Simulation summary

crystal & space group & case & functional & remark & result & experiment \\
\hline
Cd3Mg3SSe5 & Cm & Li-on-Mg substitution (site 2 of 3), 1 out of 9 & MACE-MPA-0 (machine-learned potential) & - & substitution energy E_sub 0.4 eV & - \\
ThNI & - & sheet & HSE & - & E_vac − E_VBM 6.7 eV & - \\
AsCaCu & I41md & neutral Cu on the As site, 30-atom simulation cell, with respect to the elemental phases & GGA-PBEsol & - & E_f 2.5 eV & - \\
BiO12Y6 & R-3 & S-on-O substitution (3-fold site), with 8.33% sulfur & mBEEF & - & near-Fermi-level density of states (DOS, window half-width ≈ 0.4 eV) 0.465 states/eV per atom & - \\
(110)-oriented MgNbTi2 surface & P4/mmm & film 7.0 angstroms in thickness & GGA-PBEsol & - & E_surf 1.8 J m⁻² & - \\
TiW2AgAl5 & Fmm2 & (010) surface, 20.2 Å film & r2SCAN+rVV10 & doubtful: it includes the strain energy of another functional's geometry & E_surf 2.0 J m⁻² & - \\
Ga7InSe5Te3 & P3m1 & Cd-on-Ga substitution (site 3 of 7), 1 out of 21 & rVV10 & - & substitution energy E_sub 0.9 eV & - \\
Bi3Y4 & I-43d & Sn-on-Bi substitution, 1 out of 12 & HSE03 & - & near-Fermi-level density of states (DOS, window half-width ≈ 0.4 eV) 0.881 states/eV per atom & - \\
HfSiTi & P4/nmm & - & r²SCAN & - & ΔH_f -0.8 eV/atom & - \\
TiNiSi-type GePtTi & - & - & r²SCAN & - & unit-cell parameter a 6.405 angstrom; unit-cell edge length b 3.880 angstrom; c-axis lattice parameter 7.515 angstrom; theoretical density 11.22 g/cm3; mean NN distance 2.516 angstrom; closest atom–atom distance 2.445 angstrom & a = 6.381 Å (powder XRD, on the paper's own axes) \\
HfS6TiZr & Cm & - & HSE06+D3 & - & mean atomic volume 22 A^3/atom & - \\
AlNNbTi & P-6m2 & neutral vacancy on the N sublattice, 32-atom simulation cell, with respect to the elemental phases & HSE & doubtful: it includes the strain energy of another functional's geometry & E_f 3.3 eV & - \\